DFT results

| compound | symmetry | system | theory | remark | ionization potential (IP) [eV] | expt. |
|---|---|---|---|---|---|---|
| TiHf₂S₆ | C2/m, #12 | freestanding sheet, layer count 2 | PBE+D3(BJ) | - | 6.10 | - |
| Ga₂Se₃(0001) | P6₁22, #178 | 6.4 Å thick layer | GGA-PBEsol | - | 5.72 | - |
| rhombohedral perovskite AlLaO₃(112̄0) | - | 10.7 Å thick layer | PBE+D3 | - | 6.17 | - |
| HfSiC₂(112̄0) | P3m1, #156 | 10.0 Å thick layer | HSE06@PBE | - | 4.12 | - |
| tetragonal YPO₄(110) | - | 9.7 Å thick layer | r2SCAN+rVV10 | - | 7.66 | - |
| BiLiMg(110) | F4̄3m, #216 | 4.6 Å thick layer | rSCAN | doubtful: the cells may differ in a second way, such as a distortion that only some of them made, so their differences needn't come from the stated change | 4.52 | - |
| SnGeSeTe | Pm | sheet, 1 layer | HSE06@PBE | doubtful | 3.91 | - |
| HfZrO4 | P21 | (001) surface, 10.4 Å film | GGA-PBE | - | 4.36 | - |
| t-Te(0001) | - | 11.9 Å thick layer | LAK | - | 5.13 | Te (P3121): ionisation energy = 4.9 eV (sum of gap and electron affinity) |
| AlIn₄P₂As₃(100) | C2, #5 | 18.7 Å thick layer | GGA-PBE | - | 4.30 | - |
| GaIn₂As₂Sb(010) | Imm2, #44 | 19.3 Å thick layer | DFT-LDA | - | 4.67 | - |
| AlGaO₃(112̄0) | R3c, #161 | 7.4 Å thick layer | GGA-PBE | - | 7.04 | - |
| Cd₃MgS₂Se₂(010) | Cm, #8 | 4.2 Å thick layer | GGA-PBEsol | - | 6.04 | - |
| Ag2S | Cmcm | (100) surface, 9.3 Å film | GGA-PBEsol | - | 5.61 | - |
| Ge2SSe | Pmc21 | sheet, 4 layers | vdW-DF | doubtful | 4.34 | Ge2SSe (alloy, Pnma): ionisation energy = 5.6 eV (XPS) |
| CdSe | Fm-3m | (110) surface, 4.0 Å film | GGA-PBEsol | - | 5.16 | CdSe (wurtzite, P63mc): ionisation energy = 6.62 eV ((110) face, photothreshold) |
| YCl₃ | C2/m, #12 | freestanding sheet, layer count 2 | DFT-LDA | - | 8.38 | - |
| Ga6Se5S | - | sheet | HSE06@PBE | doubtful | 6.02 | - |
| RbBr | - | slab model of the (001) surface, ~10 Å thick, outermost Rb replaced by Ag | HSE | - | 7.53 | - |
| SnPtSe4 | C2/m | sheet, 2 layers | optB88-vdW | - | 5.59 | - |
| Zn₂CdMgO₄(112̄0) | P3m1, #156 | 5.0 Å thick layer | HSE06@PBE | - | 7.10 | - |
| SnGeH | - | sheet | GGA-PBE | - | 4.52 | - |
| stishovite (SiO2) | P42/mnm | (100) surface, 8.5 Å film | DFT-LDA | - | 9.13 | SiO2 (amorphous): ionisation energy = 9.4 eV |
| ScInS₃(101̄0) | P6₃/mmc, #194 | 14.4 Å thick layer | rev-vdW-DF2 | - | 5.77 | - |
| Al₂In₃PAs₄(112̄0) | R3m, #160 | 6.3 Å thick layer | GGA-PBE | - | 5.16 | - |
| tetragonal GaAgS₂(110) | - | 12.0 Å thick layer | PBE+D3(BJ) | - | 5.95 | - |
| beta-Si3N4 | P63/m | (0001) surface, 5.8 Å film | AM05 | - | 6.04 | - |
| ordered MoS₁.₅Se₀.₅ | P2/m, #10 | freestanding sheet, layer count 2 | PBE+D3(BJ) | - | 5.62 | - |
| GaS | R3̄m, #166 | freestanding sheet, 1-layer slab | DFT-LDA | - | 6.34 | GaS (P63/mmc): ionisation energy = 6.5 eV |
| GeSiCSn(112̄0) | P3m1, #156 | 3.7 Å thick layer | PBE+D3(BJ) | - | 4.70 | - |
| Ga₂InPAs₂(112̄0) | P3m1, #156 | 8.1 Å thick layer | PBE+D3(BJ) | - | 5.04 | - |
| NaLiCl2 | P4/mmm | (110) surface, 8.1 Å film | HSE | - | 7.71 | - |